DFT results

PdAuIn in I4mm | r2SCAN-L | electronic density of states near the Fermi level (within about 0.2 eV): 0.365 states/eV per atom | Fermi velocity averaged over the Fermi surface: 10.34 10⁵ m/s
Cs2NaTiCl6 in Fm-3m, #225, under 6 GPa | r2SCAN | unit cell dimension a: 9.859 Å | volumetric mass density: 3.808 g/cm^3 | average nearest-neighbor distance: 2.613 Å | shortest Ti nearest-neighbour distance: 2.372 Å | maximum first-shell Ti–neighbour separation r_max: 2.372 Å | dilatation ΔV/V: -14.88 %; vs experiment: Cs2NaTiCl6 (Fm-3m) at ambient pressure: a = 10.394 Å (X-ray powder diffraction)
Ba3As2S8 in P-3m1 | HLE16 (remark: doubtful) | hole effective mass (harmonic mean over directions): 0.990 m₀
NbMoCo8Al2 in P3m1 | PBEsol+DMFT | calculated bandgap energy: 0.0 eV